compound & symmetry & case & functional & remark & result & observed \\
\hline
VPd$_3$Cu$_2$ & P4/mmm, tetragonal & (110) facet, film thickness 11.6 Å & GGA-PBEsol & - & electronic DOS in a window of about ±0.2 eV centered on the Fermi energy 0.856 states/eV per atom & - \\
TiFe$_2$Al$_5$ & I4/mmm, tetragonal & (100) facet, film thickness 7.8 Å & HSE12s & - & electronic DOS in a window of about ±0.2 eV centered on the Fermi energy 0.311 states/eV per atom; spin polarization near the Fermi level -14.25 %; maximum local spin moment 3.026 Bohr magnetons & - \\
Mg$_4$ZnSe$_5$ & R3m, rhombohedral & - & PET-OMat-S (machine-learned potential) & - & lowest optical phonon frequency at Γ (imaginary shown as negative) 31.55 cm⁻¹ & - \\
PtNi$_5$ & P4/mmm, tetragonal & (110) facet, film thickness 10.9 Å & r²SCAN & - & surface energy γ 2.23 J m-2 & - \\
Zr$_2$S & P$\bar{3}$m1, trigonal & - & GGA-PBEsol & - & electronic DOS in a window of about ±0.2 eV centered on the Fermi energy 0.465 states/eV per atom; ⟨v$_F$⟩ 3.251 10⁵ m/s & - \\
hcp Ni & - & - & GGA-PBEsol & - & electronic DOS in a window of about ±0.2 eV centered on the Fermi energy 1.998 states/eV per atom; ⟨v$_F$⟩ 1.970 10⁵ m/s; spin polarization near the Fermi level -83.21 %; maximum local spin moment 0.643 Bohr magnetons & Ni (Fm-3m): ordered moment = 0.6 μB (for Ni, reduced to saturation at 0 K) \\
Ni$_4$GeSi & P4mm, tetragonal & - & optB88-vdW & - & electronic DOS in a window of about ±0.4 eV centered on the Fermi energy 0.305 states/eV per atom & - \\
In$_7$GaP$_6$As$_2$ & Pm, monoclinic & neutral In-on-As antisite defect (next to 4 In), 32-atom supercell, elemental reference states & r2SCAN+D3(BJ) & doubtful & formation enthalpy 2.39 eV & - \\